Simulation summary

6H-cadmium iodide (space group P3m1) / rVV10 / calculated direct band gap 2.082 eV [experiment: CdI2 (P63mc): smallest direct gap = 3.8 eV (at an unstated temperature, by optical reflectivity, on a single crystal)]
ZrPdSn (space group F-43m) / WC / calculated direct band gap 0.991 eV
AlB2As3 (space group Imm2) / HSE06 / calculated direct band gap 1.524 eV
beta-silver aluminate, (001) biaxial strain, ε = -3.6% / PBEsol / calculated direct band gap 0.936 eV
HZnOF (space group Pnma) / DD-RSH-CAM / calculated direct band gap 7.722 eV
ordered ZnS0.5Se0.25Te0.25 (space group Pm), uniaxially strained by +1.6% along [100] / DD-RSH-CAM / calculated direct band gap 2.302 eV
Se (selenium) (space group C2/m) / HSE06+D3(BJ) / calculated direct band gap 1.126 eV [experiment: Se (P3221): smallest direct gap = 1.95 eV (at an unstated temperature)]
ordered Na1.5Li0.5Te (space group P-4m2) / HSE06 / calculated direct band gap 3.067 eV
MgPb2S2Se (space group Immm) / r2SCAN / calculated direct band gap 1.675 eV
La4Cu4O4SSe3 (space group P4mm) / HSE06 / calculated direct band gap 2.720 eV
AlB2N3 (space group I-4m2) / GW (G0W0 from HSE06) / calculated direct band gap 5.600 eV
ordered Hg0.8Zn0.2S0.8Se0.2 (space group R3m) / HSE06 / calculated direct band gap 0.668 eV
CaZrN2 (space group R-3m), at 12 GPa / M06-SX / calculated direct band gap 2.306 eV
CsMgAgS2 (space group Cmme), (010) biaxial strain, ε = -3% / HSE06 / calculated direct band gap 3.225 eV / strain energy Es 8.005 meV/atom / average in-plane stress (σxx + σyy)/2 (tensile > 0) -1.587 GPa
ordered Mg0.5Hg0.5Se (space group R-3m) / SG4 / calculated direct band gap 1.254 eV
Ti4Pt4Sn3Si (space group Pmm2), on the lattice of Ti4Pt4Ge3Si / HSE06 / calculated direct band gap 1.537 eV
pyrite-type magnesium peroxide, (001) biaxial strain, ε = -1% / HSE06 / calculated direct band gap 6.515 eV [experiment: MgO2 (Pa-3): optical gap = 4.41 eV (nanostructure, UV-Vis absorption)]
RbSrCO3F (space group P-6m2), +2% (10-10) biaxial strain, out-of-plane dimension fixed / LDA / calculated direct band gap 3.989 eV
Rb2NaGaI4 (space group P2/m) / HSE06 / calculated direct band gap 3.922 eV
K4NiP2S8 (space group P-1) / evGW0@PBEsol / calculated direct band gap 3.092 eV
B3N2As (space group C222) / GW (G0W0 from r2SCAN) / calculated direct band gap 1.752 eV
K2ZnGeCl6 (space group R3) / HSE06 / calculated direct band gap 4.907 eV
Mg2CdZnSe4 (space group P-4m2) / HSE06 / calculated direct band gap 2.628 eV / harmonic mean of the directional hole effective masses 0.413 mₑ
LaBS3 (space group C2/m) / GW (G0W0 from HSE06) / calculated direct band gap 3.363 eV [experiment: LaBS3 (Pna21): band gap = 3.18 eV]
Y3Sc2InN6 (space group C2/m) / optB86b-vdW / calculated direct band gap 0.722 eV
CsMgAgTe2 (space group I-4m2) / PBEsol / calculated direct band gap 1.636 eV
In2Al2NP3 (space group Pmm2), +3% uniaxial strain along [010] / r2SCAN+SOC / calculated direct band gap 0.544 eV
ordered Cd0.8Hg0.2Se0.2Te0.8 (space group I-4), uniaxially strained by -1.2% along [110] / r2SCAN0+SOC / calculated direct band gap 1.771 eV / strain energy Es 0.531 meV/atom / axial stress under uniaxial loading (tensile positive) -0.420 GPa
ordered Ba0.5Sr0.25Ca0.25S (space group Cmmm) / GW (G0W0 from r2SCAN) / calculated direct band gap 3.897 eV
Pb4CdS3Se2 (space group I4mm) / HSE06 / calculated direct band gap 1.076 eV
KBe2BO3F2 (space group R32), -2.25% (10-10) biaxial strain, out-of-plane dimension fixed / r2SCAN / calculated direct band gap 7.114 eV [experiment: unstrained KBe2BO3F2 (R32): optical gap = 9.7 eV (7 K, lowest)]
rhombohedral perovskite lanthanum aluminate, uniaxially strained by +2% along [11-20] / HSE06 / calculated direct band gap 5.011 eV [experiment: unstrained LaAlO3 (R-3c): band gap = 5.6 eV (single crystal, optical measurement)]